MgCdZn2S4 (space group R3m) / DFT (PBEsol) / lowest optical phonon at the zone centre (negative if imaginary) 36.89 cm⁻¹ / mean electronic relative permittivity 5.606 / lattice thermal conductivity across the c axis at 300 K 10.22 W/(m K) / long-wavelength refractive index (mean over directions) 2.368
In2Al2SbAs3 (space group Cm) / PET-OMat-S+D3(BJ) (machine-learned potential) / energy of formation -0.21 eV/atom
B2 ZrRu (space group Pm-3m, no. 221) / DFT (PBEsol) / density of states within about 0.4 eV of the Fermi level 0.382 states/eV per atom / shear modulus (Hill average) 85.70 GPa / Young's modulus (Hill average) 224.9 GPa / elastic constant C11 358.4 GPa / elastic constant C12 119.6 GPa / elastic constant C44 68.48 GPa
C3 Y4 (space group I-43d, no. 220) / SevenNet-l3i5 (machine-learned potential) / bulk modulus 100 GPa
Au1 Ba2 P1 (space group Fm-3m, no. 225), +1.5% biaxial strain in the (111) plane / rSCAN / theoretical band gap 0.85 eV
Al2B4As3PSb2 (space group Cm) / DFT (PBEsol) (remark: doubtful) / mean electron mass 0.32 m_e
Cl6 Pb2 Sn1 (space group R-3m, no. 166) / DFT-LDA / lowest optical phonon at the zone centre (negative if imaginary) 21.57 cm⁻¹
Br1 Se1 V1 (space group P21/m, no. 11), at 4 GPa / HISS / theoretical band gap 1.15 eV
Hf1 Mg1 N2 (space group I41/amd, no. 141) / DFT (r2SCAN) (remark: doubtful: two programs disagree under PBEsol) / theoretical band gap 1.25 eV
In1 Ti3 (space group I4/mmm, no. 139), +1% uniaxial strain along [001] / hybrid DFT (HSE06) / lowest optical phonon at the zone centre (negative if imaginary) 39.39 cm⁻¹
Se1 Ti1 (space group Pnma, no. 62) / PBEsol+DMFT / largest lasting moment of a d shell in the paramagnet 0.243 μB / largest instantaneous moment of a d shell 1.636 μB / mass enhancement of the quasiparticles 1.350
Al1 In1 N4 Sc2 (space group P3m1, no. 156) / TASK / mean electron mass 0.36 m_e
S1 Sc2 (space group P-3m1, no. 164) / DFT (r2SCAN) / density of states within about 0.2 eV of the Fermi level 0.999 states/eV per atom / mean Fermi velocity 2.403 10⁵ m/s
rutile GeO2 (space group P42/mnm, no. 136), +3.6% shear strain between [001] and [100] / DFT (r2SCAN) / mean distance to the nearest neighbour 1.859 Å / shortest distance from O to its first shell of neighbours 1.859 Å / longest distance from O to its first shell of neighbours 1.909 Å
Ca1 O2 V1 (space group R-3m, no. 166) / DFT (PBEsol) (remark: not the ground state) / net moment 0.65 μB/atom
zircon-type HfSiO4, at 5 GPa / HSE06+BSE / binding energy of the lowest direct exciton 1.006 eV / energy of the lowest bright exciton 6.294 eV / refractive index at 589 nm with excitons 2.056
BeCdGe2As4 (space group I-4) / hybrid DFT (HSE06) / theoretical smallest direct gap 1.108 eV
Hf1 Mg1 O5 Si1 (space group Cc, no. 9) / DSH / theoretical smallest direct gap 8.103 eV
Pb1 S1 Se3 Zn3 (space group Pmm2, no. 25) / DD-PBE0 / theoretical smallest direct gap 2.288 eV
ScAlN2 (space group P3m1) / hybrid DFT (HSE06) / theoretical smallest direct gap 4.311 eV
Mo1 Ta1 W2 (space group Immm, no. 71), at 4 GPa / DFT-LDA / volume 15.5 Å³/atom
chalcopyrite ZnGeP2, +1.2% biaxial strain in the (001) plane / DFT (PBEsol) / volume 19.9 Å³/atom; vs measured: unstrained ZnGeP2 (I-42d): volume = 20.05 Å³/atom (diffraction)
BeCd2Zn2Te5 (space group Imm2) / DFT (PBEsol) / lowest optical phonon at the zone centre (negative if imaginary) 31.64 cm⁻¹
GeC2N4 (space group Pn-3m), on the lattice of SiC2N4 / vdW-DF3-opt2 / lowest optical phonon at the zone centre (negative if imaginary) -291.8 cm⁻¹
Al4 La1 Rh1 Si2 (space group P4/mmm, no. 123) / PET-OMat-S (machine-learned potential) / shear modulus (Hill average) 48.08 GPa / Young's modulus (Hill average) 123.5 GPa / elastic constant C11 152.4 GPa / elastic constant C12 52.07 GPa / elastic constant C13 78.46 GPa / elastic constant C33 137.3 GPa
Ru2Ga3 (space group I4/mmm), -0.75% uniaxial strain along [100] / MACE-MPA-0 (machine-learned potential) / energy relative to the unstrained cell 0.476 meV/atom / uniaxial stress, positive in tension -1.446 GPa
Hf1 O4 Sn1 (space group I-4m2, no. 119), +0.8% biaxial strain in the (110) plane / HSE06+BSE / binding energy of the lowest direct exciton 0.426 eV / energy of the lowest bright exciton 4.636 eV / refractive index at 589 nm with excitons 2.046
I1 Li2 O6 Y1 (space group R-3, no. 148) / DFT (PBEsol) / lowest optical phonon at the zone centre (negative if imaginary) 157.4 cm⁻¹ / mean electronic relative permittivity 3.726 / long-wavelength refractive index (mean over directions) 1.930 / birefringence (extraordinary less ordinary index) 0.031
Al2 Ga1 P3 (space group I-4m2, no. 119) / GFN1-xTB (tight binding) / volume 21.8 Å³/atom
Cs2 Li3 Na1 Rb2 S4 (space group Fmm2, no. 42) / PET-OMat-S (machine-learned potential) / shear modulus (Hill average) 12.24 GPa / Young's modulus (Hill average) 30.48 GPa / Poisson's ratio (Hill average) 0.245 / longitudinal speed of sound in a polycrystal 3.396 km/s / transverse speed of sound in a polycrystal 1.973 km/s / elastic Debye temperature 217.8 K
ZnLaRu2Ge2 (space group P4mm), on the lattice of MgLaRu2Ge2 / rev-vdW-DF2 / density of states within about 0.2 eV of the Fermi level 0.443 states/eV per atom
Al2 B1 Ga3 P6 (space group P3m1, no. 156) / DFT (PBEsol) / volume 18.8 Å³/atom